DFT results

Experimentally, unstrained Na (bcc, Im-3m) has a band gap of 0 eV (a metal, no gap). We ran PBE on Na (Im-3m) (+4.5% shear strain between [110] and [001]) and found that its theoretical electronic band gap is 0.00 eV.
In experiments on unstrained WC (P-6m2), the band gap is 0 eV (a metal, no gap). We ran PBE on hexagonal WC (P-6m2) (+1% biaxial strain in the (0001) plane) and found that its theoretical electronic band gap is 0.00 eV.
We ran r²SCAN+D4 on CdZnTe$_{2}$ (P$\bar{4}$m2, #115) and found that its theoretical electronic band gap is 1.39 eV.
As measured, Al0.5In0.5P (alloy, F-43m) has a smallest direct gap of 2.69 eV (film, 5 K). We ran WC on AlInP$_{2}$ (P$\bar{4}$m2, #115) (uniaxial [100] strain of -3.6%, laterally clamped) and found that its theoretical electronic band gap is 1.19 eV.